Computed values

CuHg(SeO3)2 [P21/c] by DFT (PBEsol) -> lattice parameter a 7.563 Å, length of lattice vector b 10.557 Å, length of lattice vector c 7.389 Å, β angle 94.47 °
cubanite (CuFe2S3) [Pnma] by HSEsol -> lattice parameter a 6.221 Å, length of lattice vector b 11.063 Å, length of lattice vector c 6.449 Å; vs measured: a = 6.234, b = 11.12, c = 6.468 Å (diffraction, on the paper's own axes)
TaPt3 [P21/m] by r2SCAN+D4 -> lattice parameter a 4.882 Å, length of lattice vector b 5.553 Å, length of lattice vector c 9.304 Å, β angle 100.59 °
skutterudite CoAs3 [Im-3] by OFR2 -> lattice parameter a 8.165 Å; vs measured: a = 8.206 Å (skutterudite, 298 K)